Calculated properties

1. CuFeS2 (space group I-42d): r²SCAN computed band gap 0.49 eV; vs experiment: band gap = 0.53 eV (chalcopyrite)
2. NiAu7In (space group #8): r²SCAN computed band gap 0.00 eV
3. KSbS2 (space group #13): PBEsol computed band gap 1.00 eV; vs experiment: KSbS2 (C2/c): band gap = 1.67 eV (polycrystal, 300 K, database entry flagged as not calculated)
4. NaBiS2 (space group #166): HSE06 with spin-orbit coupling computed band gap 1.48 eV; vs experiment: NaBiS2 (alloy, Fm-3m): band gap = 1.4 eV (nanostructure, optical absorption)
5. skutterudite Co2Ge3S3: HSE06 computed band gap 1.19 eV
6. Ca4SnAs4 (space group #218): HSE06 computed band gap 1.28 eV
7. PbTh3O8 (space group I-43m): HSE06 computed band gap 2.80 eV
8. TiPtAl (space group Pnma), no spin: r²SCAN computed band gap 0.00 eV
9. Zr3Si2As4 (space group #25): r²SCAN computed band gap 0.00 eV
10. ordered InAs0.25P0.75 (space group #186): HSE06 with spin-orbit coupling computed band gap 1.15 eV
11. Mg3In2Te4 (space group #164): HSE06 computed band gap 0.97 eV
12. PdPt3Pb4 (space group #11): r²SCAN computed band gap 0.00 eV